Measurements on InSb (F-43m) find a volume of 33.98 Å³/atom (diffraction). We ran MACE-MPA-0 (machine-learned potential) on wurtzite indium antimonide [P6₃mc] and found that its atomic volume is 36.1 Å³/atom. We ran PBE0@PBE on Ge₅SiN₈ [I4̄] (+1.2% biaxial strain in the (001) plane) and found that its calculated Eg^dir is 4.390 eV. We ran r2SCAN on Si₃Ge₂Sn [Imm2] (+1.2% biaxial strain in the (001) plane) and found that its a is 4.061 Å, its unit-cell parameter b is 4.080 Å, its unit cell dimension c is 17.00 Å, its density is 4.107 g/cc, its mean NN distance is 2.448 Å and its shortest Sn–neighbor distance in the first coordination shell is 2.564 Å. When HfWO₄ [Pc] (+1% uniaxial strain along [001]) is calculated with PBEsol, the largest W–ligand distance in the first coordination shell is 2.168 Å. When Sr₂NbTiO₆ [P4/mmm] is calculated with PBEsol (remark: without LO-TO splitting), the highest phonon wavenumber at q = 0 (without LO–TO splitting) is 676 cm^-1. We ran revTPSS on Pb4CdSeTe4 [R3m] and found that its CBM effective mass is 0.15 mₑ. Experimentally, Al0.75Ga0.25N (alloy, wurtzite, P63mc) has a band gap of 5.25 eV (film, 300 K, deep-UV photoluminescence). We ran GW (G0W0 from PBE) on GaAl₃N₄ [P4̄3m] (-3% biaxial strain in the (001) plane, other dimensions held) and found that its calculated band gap is 4.75 eV. When Fe₅Co₃PtNi [Amm2] is calculated with PBEsol, the atomic volume is 11.3 Å³/atom. We ran HSE06 on HfSn₃S₈ [Cmmm] (at 1.5 GPa) and found that its calculated band gap is 0.00 eV. We ran PBEsol on Mn₆PtAl₂ [P6̄2m] (at 10 GPa) (remark: doubtful) and found that its DOS near EF (about ±0.2 eV) is 1.126 states/eV per atom. When molybdenum monocarbide [P6₃/mmc] is calculated with LDA (remark: doubtful), the average Fermi velocity is 3.686 10⁵ m/s. When SnGe₃Si₂N₈ [Pm] (+3% biaxial strain in the (001) plane) is calculated with HSE06@PBE, the calculated band gap is 3.26 eV. In experiments on unstrained Hf2Au (I4/mmm), the volume is 20.19 Å³/atom (diffraction). When Hf₂Au [I4/mmm] (-0.75% uniaxial strain along [100]) is calculated with PBEsol, the atomic volume is 19.9 Å³/atom. As measured, CsCl (Pm-3m) has a band gap of 8.3 eV. We ran HSE06@PBE on rock-salt cesium chloride [Fm3̄m] and found that its calculated band gap is 6.29 eV. We ran revPBE+D3 on CuCd₄Sb₃ [P6̄m2] (at 1 GPa) and found that its DOS near EF (about ±0.2 eV) is 0.414 states/eV per atom. We ran MACE-MPA-0 (machine-learned potential) on Ba₂BiTaO₆ [R3̄] (+1% biaxial strain in the (0001) plane) and found that its strain energy Es is 2.333 meV per atom and its average in-plane stress (tensile positive) is 2.283 GPa. We ran r2SCAN+rVV10 on Sc₃TaO₇ [C222₁] and found that its hole effective mass (harmonic mean over directions) is 1.939 mₑ. We ran PBE on ZrHfSi₂ [Pmmm] (on the lattice of ZrTiSi2) and found that its average Fermi velocity is 5.524 10⁵ m/s. When WMo₃N₂ [Cm] is calculated with PBE, the DOS near EF (about ±0.4 eV) is 0.617 states/eV per atom. We ran r2SCAN on Nb₂CN [P3m1] (+3.6% uniaxial strain along [1-100]) and found that its DOS near EF (about ±0.2 eV) is 0.581 states/eV per atom and its average Fermi velocity is 4.156 10⁵ m/s. We ran PBEsol on calcium titanate [P4mm] (remark: without LO-TO splitting) and found that its highest phonon wavenumber at q = 0 (without LO–TO splitting) is 652 cm^-1. When BaScMn₄O₇ [C2] is calculated with r2SCAN, the maximum site-projected spin moment is 4.260 Bohr magnetons. We ran PBE on Ir2N [P63/mmc] and found that its calculated band gap is 0.00 eV. We ran PBEsol on Mg3HgSe4 [Pm] (on the lattice of Cd3HgSe4) and found that its mean NN distance is 2.630 Å and its average distance from the Mg site to its 4 nearest neighbors is 2.626 Å.